DFT results

Measurements on FeB (Pnma) find an ordered moment of 1.1 μB (for Fe, 4 K, magnetisation). According to DFT (PBEsol), FeB [Pnma] (spins ferromagnetic) has a N(E) within ~0.2 eV of E_F of 0.793 states/eV per atom, a spin polarisation in the vicinity of the Fermi level of -77.56 % and a max. atomic spin moment m_s of 1.161 μ_B. At the DFT (PBE) level, IrTaSi2 [Pmn21] (+3% biaxial strain in the (001) plane) shows a N(E) within ~0.2 eV of E_F of 0.452 states/eV per atom, a strain energy per atom of 22.39 meV atom⁻¹ and an average in-plane stress (tensile positive) of 7.741 GPa. At the DFT (PBE) level, VNbTi2Si4 [Pmmm] (-3% biaxial strain in the (001) plane) shows a N(E) within ~0.2 eV of E_F of 0.606 states/eV per atom, a strain energy per atom of 12.32 meV atom⁻¹ and an average in-plane stress (tensile positive) of -4.657 GPa. According to r2SCAN+rVV10, Al2Cu3Ni3 [Pmm2] (on the lattice of Ni3Cu3Sn2) has a N(E) within ~0.2 eV of E_F of 0.550 states/eV per atom. According to DFT (PBE), Co2Mn2N [Cmmm] has a N(E) within ~0.2 eV of E_F of 0.697 states/eV per atom, a spin polarisation in the vicinity of the Fermi level of 38.23 % and a max. atomic spin moment m_s of 2.399 μ_B. According to DFT (r2SCAN), WHfN [P31m] (+1.6% biaxial strain in the (11-20) plane) has a N(E) within ~0.2 eV of E_F of 0.278 states/eV per atom and an average in-plane stress (tensile positive) of 7.963 GPa. According to DFT (PBE), AlTl3 [P-6m2] (remark: doubtful) has a N(E) within ~0.2 eV of E_F of 0.386 states/eV per atom and a mean Fermi speed of 8.136 10⁵ m/s. According to DFT (PBE), Mg2CdZnSe4 [P4/mmm] (-0.75% biaxial strain in the (110) plane) (remark: doubtful) has a N(E) within ~0.2 eV of E_F of 0.108 states/eV per atom.